Computed values

Task: estimate the HSE result for Mg$_3$HfZr$_2$Ni$_6$ (#71).
Answer: electronic DOS in a window of about ±0.4 eV centered on the Fermi energy 0.546 states/eV per atom

Task: estimate the r2SCAN+SOC result for Hf$_2$ZrGa$_3$Al$_6$ (#69) ((001) biaxial strain, ε = +1.6%).
Answer: electronic DOS in a window of about ±0.4 eV centered on the Fermi energy 0.286 states/eV per atom, strain energy 7.871 meV per atom and half-trace of the in-plane stress tensor (compression negative) 4.413 GPa

Task: estimate the GAM result for Y2Fe4Si3Ge (Amm2).
Answer: electronic DOS in a window of about ±0.4 eV centered on the Fermi energy 1.052 states/eV per atom and enthalpy of mixing ΔH$_{mix}$ from the I4/mmm end members YFe$_2$Ge$_2$ and YFe$_2$Si$_2$ 57.38 meV per atom

Task: estimate the r²SCAN result for TiNbPd$_4$ (#65).
Answer: electronic DOS in a window of about ±0.4 eV centered on the Fermi energy 0.470 states/eV per atom and highest Γ-point phonon frequency of the simulation cell 235.5 1/cm

Task: estimate the HSE result for SrFeRhP2 (I-4m2).
Answer: electronic DOS in a window of about ±0.4 eV centered on the Fermi energy 0.270 states/eV per atom and highest Γ-point phonon frequency of the simulation cell 445.5 1/cm

Task: estimate the HSE result for ZrNbMoN$_3$ (#164).
Answer: electronic DOS in a window of about ±0.4 eV centered on the Fermi energy 0.336 states/eV per atom

Task: estimate the GGA-PBEsol result for Fe$_2$AlB$_2$ (#65) (remark: doubtful: it relaxed to a cell whose proportions differ from the given one's by over 8%).
Answer: electronic DOS in a window of about ±0.4 eV centered on the Fermi energy 0.497 states/eV per atom, spin polarization near E$_F$ -6.25 % and maximum site-projected spin moment 1.191 μB
In experiments on it, the ordered moment is 1.19 μB (powder, for Fe, 2 K, saturation magnetization per Fe atom).

Task: estimate the GGA-PBEsol result for WV2C2Si (P63/mmc) (on the lattice of WTi2C2Si).
Answer: electronic DOS in a window of about ±0.4 eV centered on the Fermi energy 0.825 states/eV per atom

Q: What does DFT-LDA give for Zr$_5$VC$_2$N$_4$ (#187)?
A: The electronic DOS in a window of about ±0.4 eV centered on the Fermi energy is 0.308 states/eV per atom.

Task: estimate the DFT-LDA result for TiIrGe (F-43m).
Answer: electronic DOS in a window of about ±0.4 eV centered on the Fermi energy 1.102 states/eV per atom

Task: estimate the r2SCAN+rVV10 result for MgFePt$_2$ (#123).
Answer: electronic DOS in a window of about ±0.4 eV centered on the Fermi energy 0.471 states/eV per atom, spin polarization near E$_F$ -54.13 % and maximum site-projected spin moment 3.370 μB

Q: What does HSE give for InSn$_2$Te$_3$ (#12)?
A: The electronic DOS in a window of about ±0.4 eV centered on the Fermi energy is 0.306 states/eV per atom.

Q: What does r2SCAN+SOC give for NbGaPd$_2$ (#22)?
A: The electronic DOS in a window of about ±0.4 eV centered on the Fermi energy is 0.482 states/eV per atom.

Task: estimate the HISS result for SbRuO3 (R3c) (remark: doubtful: it relaxed to a cell whose proportions differ from the given one's by over 8%).
Answer: electronic DOS in a window of about ±0.4 eV centered on the Fermi energy 0.272 states/eV per atom and highest Γ-point phonon frequency of the simulation cell 575.4 1/cm

Q: What does SCAN give for NiCu$_3$Ag (#8)?
A: The electronic DOS in a window of about ±0.4 eV centered on the Fermi energy is 0.492 states/eV per atom.

Task: estimate the MS-B86bl result for RbAgMg2Sb2 (P4mm).
Answer: electronic DOS in a window of about ±0.4 eV centered on the Fermi energy 0.198 states/eV per atom